Calculated properties

compound, space group, system, theory, remark, result, measured
SrRuIrSi2, I-4m2, "point defect Pt_Ru, substituted fraction x = 1/5", r2SCAN, -, lattice parameter a 4.163 Å; cell parameter along the c axis 10.41 Å; mean distance between the dopant and its 4 nearest neighbours 2.455 Å; change in average atomic volume -0.257 %, -
Co3Ga, Fm-3m, "point defect Ir_Co (next to 8 Co), substituted fraction x = 1/24", PBEsol+DMFT, -, max. long-lived d moment (PM state) 1.693 μ_B; max. instantaneous d moment 1.918 μ_B, -
ordered In0.25Al0.75P, Cm, "(010) face, d_slab = 7.9 Å", r2SCAN, -, E_vac − E_CBM 3.67 eV, -
ordered Ba3Mo0.5W0.5O6, R-3, -, PET-MAD-S 1.6+D3(BJ) (machine-learned potential), -, B0 93 GPa, -
GaBAs2, P3m1, "neutral point defect B_Ga (site 1 of 3), 48-atom supercell, elemental reference states", BEEF-vdW, -, ΔEf 0.59 eV, -
KNaS, Pnma, "I substituting for S, 1 in 8", MACE-MPA-0 (machine-learned potential), -, ΔE_sub 0.60 eV, -
antifluorite dimagnesium germanide, -, -, r2SCAN, -, B0 57 GPa, bulk modulus = 54.6 GPa (Voigt average from measured stiffnesses)
ordered RhCoHgAl0.5Ga0.5, P-4m2, -, r2SCAN, -, magnetic moment 0.36 μB/atom, -
Zr2Ga, P63/mmc, -, PET-OMat-S (machine-learned potential), -, formation energy -0.44 eV per atom, "Zr2Ga (I4/mcm): formation enthalpy = -160 kJ/mol (give or take 0.022, by direct synthesis calorimetry)"
chromium(III) nitride, I4/m, "point defect W_Cr, substituted fraction x = 1/12", HSE06, "doubtful: the cells may differ in a second way, such as a distortion that only some of them made, so their differences needn't come from the stated change", ΔE_sub -0.41 eV, -
ordered Mg0.5Hg0.25Zn0.25S, P3m1, "(11-20) face, d_slab = 8.0 Å", r2SCAN, -, E_vac − E_CBM 3.84 eV, -
YHfSb, P4/nmm, "(001) face, d_slab = 8.1 Å", r2SCAN, -, mean nearest-neighbour distance 3.047 Å; distance between the top and bottom atomic planes of the slab 5.187 Å; shortest interatomic distance d_min 3.030 Å, -
La2AuIn8, P4/mmm, "point defect Gd_La, substituted fraction x = 1/8", r2SCAN, -, ΔE_sub 0.43 eV, -
Sr2PdAg, P21/m, "neutral point defect Vac_Pd, 32-atom supercell", PBEsol, -, density of states within about 0.4 eV of the Fermi energy 0.501 states/eV per atom, -
La4Pd3PtSi4, C2, -, BEEF-vdW, doubtful: it includes the strain energy of another functional's geometry, mixing energy relative to LaPdSi and LaPtSi in the I41md structure -1.619 meV/atom, -
layered lithium niobite, -, "point defect Mg_Nb, substituted fraction x = 1/8", rev-vdW-DF2, "doubtful: the moment doesn't fit the electron count, so bands are partly filled on this k-mesh", cell spin magnetic moment 0.556 μ_B; maximum local spin moment 0.135 μ_B, -
Zr2TiVN4, R3m, -, PET-OMAD-S (machine-learned potential), -, B0 256 GPa, -
Zr6CoIn2, P-62m, "Sc substituting for Zr (13-fold site), 1 in 18", PBEsol, -, ΔE_sub -0.14 eV, -
SrPd4In, F-43m, "point defect K_Sr, 12.5% K substitution", PBEsol, -, density of states within about 0.4 eV of the Fermi energy 0.456 states/eV per atom, -
SnZnS2, Cm, "sheet, 3 layers", HSE06+D3, doubtful, E_vac − E_CBM 4.00 eV, -
RbLiRhF6, P312, -, HSE06, "doubtful: the run may have ended in a false, metastable or unconverged electronic or spin state", maximum local spin moment 0.592 μ_B, -
ordered Hf0.5Zr0.5TiAs, I4mm, "neutral point defect Vac_Hf, 30-atom supercell, elemental reference states", r2SCAN+SOC, doubtful: it includes the strain energy of another functional's geometry, ΔEf 2.83 eV, -
ordered Ga0.25Al0.75P0.5As0.5, R3m, "neutral point defect P_Al (next to 3 As and 1 P), 32-atom supercell, elemental reference states", AM05, doubtful: it includes the strain energy of another functional's geometry, ΔEf 2.45 eV, -
B-ditantalum pentoxide, -, "point defect Ag_Ta, substituted fraction x = 1/8", DSH, doubtful, computed maximum gap around the Fermi energy 2.537 eV, undoped Ta2O5 (phase not stated): band gap = 3.9 eV